[PBEsol] tetragonal intermetallic BaMgZn [P4/nmm, tetragonal]: ΔE_f = -0.13 eV per atom
[HSEsol] NaAuS3 [C2/c]: electron effective mass = 0.49 m0
[r2SCAN+D3(BJ)-ATM] orthorhombic BaO₇Te₂Zn [Ama2, orthorhombic], pressure: 5 GPa: orientationally averaged electronic relative permittivity ε_r,∞ = 4.082, n_∞ (orientational average) = 2.020
[r²SCAN] rhombohedral AlInPSb [R3m, rhombohedral]: atomic volume = 27.4 Å³/atom
[PET-OMat-S (machine-learned potential)] tetragonal intermetallic Ta₅Rh [P4/mmm, tetragonal], -1% isotropic strain within the (001) plane: atomic volume = 17.4 Å³/atom
[PBEsol] Sc2GeTe [P63/mmc]: DOS within ~0.2 eV of E_F = 0.231 states/eV per atom
[r2SCAN+D3(BJ)] orthorhombic AsF₃ (trifluoroarsine) [Pna2₁, orthorhombic] (remark: without LO-TO splitting): ω_max(Γ) = 707 cm-1
[r2SCAN+rVV10] hexagonal BrHISc [P6₃mc, hexagonal], at the lattice parameters of YHBrI: computed energy gap = 2.49 eV
[PET-OMAD-S (machine-learned potential)] monoclinic NaLiZrSe₃ (sodium lithium zirconium selenide) [C2/m, monoclinic]: transverse sound velocity v_t of the polycrystalline aggregate = 2.352 km/s, Debye temperature from elastic wave velocities = 277.6 K
[SG4] Au2SnInSb [P3m1]: DOS within ~0.2 eV of E_F = 0.430 states/eV per atom
[r²SCAN] half-Heusler IrSnTa: hole conductivity effective mass (directional harmonic mean) = 0.681 m0
[PBEsol] monoclinic SSeTeZn₃ [Cc, monoclinic]: ΔE_f = -0.61 eV per atom
[GLLB-SC] Mg3HgS4 [P-43m]: computed energy gap = 3.55 eV
[r²SCAN] orthorhombic AsGaInSb [Pmc2₁, orthorhombic] (remark: metallic, and in good metals electrons carry most of the heat; the lattice part leaves out scattering by electrons, so may be too high): lowest optical-branch frequency at the BZ center (negative for an imaginary mode) = 35.09 cm-1, average κ_L at 300 K = 12.78 W m⁻¹ K⁻¹, average κ_L at 300 K (isotopically pure) = 12.87 W m⁻¹ K⁻¹
[r²SCAN] cubic H₆Rb₂Si [Fm3̄m, cubic], at the lattice parameters of Cs₂SiH₆: computed E_g^dir = 2.633 eV
[rVV10] V3S2 [I4/mmm], at 1.5 GPa: DOS within ~0.2 eV of E_F = 0.713 states/eV per atom
[PET-MAD-S 1.6 (machine-learned potential)] monoclinic AsPS₄Sc₆ [C2/m, monoclinic] (remark: without LO-TO splitting): ω_max(Γ) = 334 cm-1
[BLYP] tetragonal SrAg₂Se₂ (strontium silver selenide) [I4/mmm, tetragonal]: lowest optical-branch frequency at the BZ center (negative for an imaginary mode) = 32.91 cm-1
[HSE06] cubic Sr₂AuAs (strontium gold arsenide) [Fm3̄m, cubic]: computed energy gap = 0.79 eV
[PET-MAD-S 1.6 (machine-learned potential)] triclinic In₂SnSe₅ (indium tin selenide) [P1, triclinic] (remark: without LO-TO splitting): ω_max(Γ) = 251 cm-1
[PET-OMat-S (machine-learned potential)] monoclinic TaSb₄ (tantalum antimonide) [C2/c, monoclinic], at the lattice parameters of VSb₄: lowest optical-branch frequency at the BZ center (negative for an imaginary mode) = 40.53 cm-1
[r2SCAN+rVV10] rhombohedral GeSe (germanium(II) selenide) [R3̄m, rhombohedral] (remark: without LO-TO splitting): ω_max(Γ) = 258 cm-1 [measured: GeSe (gamma, hexagonal layered, P63mc): highest zone-centre phonon = 269 cm⁻¹ (Raman spectroscopy)]
[WC] zincblende magnesium selenide (remark: doubtful: it includes the strain energy of another functional's geometry): energy relative to the NiAs-type phase = 41.03 meV atom⁻¹
[PBEsol] tetragonal scheelite BiVO4 [I41/a]: computed energy gap = 2.09 eV
[GFN1-xTB (tight binding)] rhombohedral SiSn [R3̄m, rhombohedral], -1% strain applied along the [0001] axis: ΔE vs. the undeformed cell = 0.690 meV atom⁻¹, uniaxial stress σ (positive in tension) = -0.890 GPa
[DD-PBE0] tetragonal GeS2 [I-42d]: computed energy gap = 3.67 eV [measured: GeS2 (phase not stated): band gap = 3.4 eV]
[r²SCAN] orthorhombic AlAs₄B₂In [Pmm2, orthorhombic] (remark: without LO-TO splitting): ω_max(Γ) = 595 cm-1
[r²SCAN] hexagonal FeGe [P6/mmm], -3.6% uniaxial strain along [1-100], other dimensions held: DOS within ~0.2 eV of E_F = 0.552 states/eV per atom, DOS spin polarization near E_F = -0.62 %, max. atomic spin moment m_s = 2.309 Bohr magnetons, ΔE vs. the undeformed cell = 16.05 meV atom⁻¹, uniaxial stress σ (positive in tension) = -10.09 GPa [measured: unstrained FeGe (P6/mmm): ordered moment = 1.6 μB (single crystal, for Fe, 4.2 K, single-crystal neutron diffraction)]
[r²SCAN] tetragonal Tl₂MgF₄ (thallium magnesium fluoride) [I4/mmm, tetragonal]: lowest optical-branch frequency at the BZ center (negative for an imaginary mode) = 37.69 cm-1, orientationally averaged electronic relative permittivity ε_r,∞ = 3.321, n_∞ (orientational average) = 1.822, signed birefringence (n_ε − n_ω) = -0.050
[SCAN] CrB-type scandium monosilicide: DOS within ~0.2 eV of E_F = 0.480 states/eV per atom, average band velocity magnitude at E_F = 4.541 10⁵ m/s
[r2SCAN+D3(BJ)] tetragonal BiGaO₂S [P4mm, tetragonal]: computed energy gap = 1.81 eV
[PBEsol] trigonal Ti₅NbAl₂C₄ (titanium niobium aluminum carbide) [P3m1, trigonal]: atomic volume = 12.5 Å³/atom